DFT results

* Ba2Fe2OSe2F2 (I4/mmm): r2SCAN lattice constant a 4.173 Å, lattice constant c 19.73 Å, density 5.781 g/cm³, mean distance to the nearest neighbour 2.466 Å; vs measured: a = 4.195, c = 19.522 Å (293 K, X-ray diffraction)
* MgCdO2 (R-3m): r2SCAN lattice constant a 3.139 Å, lattice constant c 15.72 Å, density 6.267 g/cm³, mean distance to the nearest neighbour 2.192 Å, shortest distance from Cd to another atom 2.336 Å
* Cu4TiTe4 (I-42m), +0.75% uniaxial deformation along [110]: r2SCAN lattice constant a 5.977 Å, lattice constant c 12.02 Å, density 6.285 g/cm³, mean distance to the nearest neighbour 2.572 Å, shortest distance from Cu to its first shell of neighbours 2.552 Å, longest distance from Cu to its first shell of neighbours 2.856 Å
* Zn5Cu4 (I4/mmm): r2SCAN lattice constant a 8.130 Å, lattice constant c 3.437 Å, density 8.493 g/cm³, mean distance to the nearest neighbour 2.552 Å, shortest distance from Cu to its first shell of neighbours 2.549 Å, longest distance from Cu to its first shell of neighbours 2.717 Å
* Sr3VPO8 (R3m): HSE06 lattice constant a 5.523 Å, lattice constant c 19.95 Å, density 4.469 g/cm³, mean distance to the nearest neighbour 1.814 Å, shortest distance from V to its first shell of neighbours 1.667 Å, longest distance from V to its first shell of neighbours 1.696 Å
* Cu2ZnCdV2O8 (C2/m), +3% biaxial strain in the (001) plane: r2SCAN lattice constant a 9.054 Å, lattice constant b 5.978 Å, lattice constant c 6.244 Å, density 5.255 g/cm³, mean distance to the nearest neighbour 1.827 Å, shortest distance from Zn to its first shell of neighbours 2.136 Å
* Ta2Nb2CN (P3m1), +1% (11-20) biaxial strain: r2SCAN lattice constant a 3.135 Å, lattice constant c 9.891 Å, density 11.42 g/cm³, mean distance to the nearest neighbour 2.181 Å, shortest distance from C to its first shell of neighbours 2.185 Å, longest distance from C to its first shell of neighbours 2.216 Å
* TiCrRu5Ir (Amm2), external pressure of 4 GPa: r2SCAN lattice constant a 3.754 Å, lattice constant b 7.584 Å, lattice constant c 7.565 Å, density 12.30 g/cm³, mean distance to the nearest neighbour 2.590 Å, shortest distance from Cr to its first shell of neighbours 2.554 Å
* Ga4As3Bi (P-43m): r2SCAN lattice constant a 5.838 Å, density 5.947 g/cm³, mean distance to the nearest neighbour 2.511 Å
* 1T-NbTe2, external pressure of 0.5 GPa: r²SCAN+D3(BJ) lattice constant a 3.679 Å, lattice constant c 6.785 Å, density 7.268 g/cm³, mean distance to the nearest neighbour 2.792 Å, shortest distance from Te to its first shell of neighbours 2.792 Å, longest distance from Te to its first shell of neighbours 2.792 Å; vs measured: NbTe2 (C2/m) at ambient pressure: density = 7.6 g/cm³; NbTe2 (P-3m1): a = 3.66 Å (nanostructure)
* ZrRhCuSn (F-43m): r2SCAN lattice constant a 6.445 Å, density 9.338 g/cm³, mean distance to the nearest neighbour 2.791 Å
* MgZnTe2 (Pmc21): r2SCAN lattice constant a 4.427 Å, lattice constant b 7.727 Å, lattice constant c 7.294 Å, density 4.591 g/cm³, mean distance to the nearest neighbour 2.688 Å, shortest distance from Mg to its first shell of neighbours 2.777 Å
* CsRbAuP (P21/m): r2SCAN lattice constant a 6.388 Å, lattice constant b 6.571 Å, lattice constant c 6.730 Å, density 5.559 g/cm³, mean distance to the nearest neighbour 2.984 Å, β of the conventional cell 109.3 °
* FePtNi10 (C2/m): r2SCAN lattice constant a 7.106 Å, lattice constant b 7.098 Å, lattice constant c 5.581 Å, density 10.43 g/cm³, mean distance to the nearest neighbour 2.466 Å, β of the conventional cell 108.6 °
* HfZr2N (C2), -0.5% uniaxial deformation along [100]: r2SCAN lattice constant a 5.581 Å, lattice constant b 9.810 Å, lattice constant c 5.250 Å, density 8.665 g/cm³, mean distance to the nearest neighbour 2.247 Å, shortest distance from Hf to its first shell of neighbours 2.232 Å
* BiSbTe5 (Cm), -2% uniaxial deformation along [010]: r²SCAN+D3(BJ) lattice constant a 15.37 Å, lattice constant b 4.115 Å, lattice constant c 9.297 Å, density 6.123 g/cm³, mean distance to the nearest neighbour 2.923 Å, shortest distance from Sb to its first shell of neighbours 2.858 Å
* Ba2NiAgN (P4/mmm): r2SCAN lattice constant a 5.796 Å, lattice constant c 3.568 Å, density 6.306 g/cm³, mean distance to the nearest neighbour 2.553 Å
* Sn2ZrF8 (C2/m), +2.4% biaxial strain in the (001) plane: rVV10 lattice constant a 10.62 Å, lattice constant b 7.886 Å, lattice constant c 4.842 Å, density 4.170 g/cm³, mean distance to the nearest neighbour 2.109 Å, shortest distance from Sn to its first shell of neighbours 2.227 Å
* SnSb2As (Pmm2): r2SCAN lattice constant a 4.152 Å, lattice constant b 5.954 Å, lattice constant c 4.535 Å, density 6.476 g/cm³, mean distance to the nearest neighbour 2.825 Å, mean distance from Sb to its 6 nearest neighbours 3.061 Å
* SrIrGe3 (Fmm2): r2SCAN lattice constant a 6.323 Å, lattice constant b 6.335 Å, lattice constant c 10.11 Å, density 8.164 g/cm³, mean distance to the nearest neighbour 2.608 Å, mean distance from Ir to its 5 nearest neighbours 2.459 Å
* MgCdS2 (P1): r2SCAN lattice constant a 3.906 Å, lattice constant b 6.328 Å, lattice constant c 7.777 Å, density 3.571 g/cm³, mean distance to the nearest neighbour 2.468 Å, mean distance from S to its 4 nearest neighbours 2.511 Å
* YHBrI (P63mc), +1% uniaxial deformation along [0001]: HSE06+D3 lattice constant a 3.897 Å, lattice constant c 15.24 Å, density 4.915 g/cm³, mean distance to the nearest neighbour 2.625 Å, shortest distance from Y to its first shell of neighbours 2.250 Å, longest distance from Y to its first shell of neighbours 2.250 Å
* Ti2Se (P63/mmc), -3.6% (0001) biaxial strain: r2SCAN lattice constant a 3.165 Å, lattice constant c 11.51 Å, density 5.809 g/cm³, mean distance to the nearest neighbour 2.577 Å, shortest distance from Ti to its first shell of neighbours 2.577 Å, longest distance from Ti to its first shell of neighbours 2.800 Å
* Y2ZrP3 (I4/mmm), -0.5% (001) biaxial strain: r2SCAN lattice constant a 3.900 Å, lattice constant c 16.59 Å, density 4.763 g/cm³, mean distance to the nearest neighbour 2.720 Å, shortest distance from Zr to its first shell of neighbours 2.681 Å, longest distance from Zr to its first shell of neighbours 2.758 Å
* CdAlSbSe (R3m), -1.2% (0001) biaxial strain: r2SCAN lattice constant a 4.301 Å, lattice constant c 21.41 Å, density 4.940 g/cm³, mean distance to the nearest neighbour 2.545 Å, shortest distance from Se to its first shell of neighbours 2.424 Å, longest distance from Se to its first shell of neighbours 2.695 Å
* SrY2F8 (C2/m), -1% uniaxial strain along [001]: r2SCAN lattice constant a 6.900 Å, lattice constant b 10.27 Å, lattice constant c 4.162 Å, density 4.803 g/cm³, mean distance to the nearest neighbour 2.275 Å, shortest distance from Sr to its first shell of neighbours 2.534 Å
* CaLa2Ga3 (P4/mmm): r2SCAN lattice constant a 3.711 Å, lattice constant c 11.34 Å, density 5.605 g/cm³, mean distance to the nearest neighbour 3.213 Å, shortest distance from Ca to its first shell of neighbours 3.151 Å, longest distance from Ca to its first shell of neighbours 3.151 Å
* Rb2PdAsP (P21/m), +1.2% (001) biaxial strain: r2SCAN lattice constant a 6.767 Å, lattice constant b 6.191 Å, lattice constant c 7.912 Å, density 4.207 g/cm³, mean distance to the nearest neighbour 2.771 Å, shortest distance from P to its first shell of neighbours 2.291 Å
* Cd2ZnSSe2 (P3m1): r2SCAN lattice constant a 4.149 Å, lattice constant c 20.62 Å, density 5.190 g/cm³, mean distance to the nearest neighbour 2.513 Å
* Na2TiTeO6 (R3), -1.6% (0001) biaxial strain: HSE06 lattice constant a 5.130 Å, lattice constant c 15.99 Å, density 4.339 g/cm³, mean distance to the nearest neighbour 1.978 Å, shortest distance from Ti to its first shell of neighbours 1.904 Å, longest distance from Ti to its first shell of neighbours 2.010 Å
* RbLiS (P4/nmm): PBEsol lattice constant a 4.366 Å, lattice constant c 7.194 Å, density 3.014 g/cm³, mean distance to the nearest neighbour 2.777 Å; vs measured: a = 4.424 Å (X-ray diffraction)
* NaAgHgGeSSe3 (P1): HSE06 lattice constant a 5.789 Å, lattice constant b 5.820 Å, lattice constant c 7.505 Å, density 5.211 g/cm³, mean distance to the nearest neighbour 2.432 Å, shortest distance from S to its first shell of neighbours 2.224 Å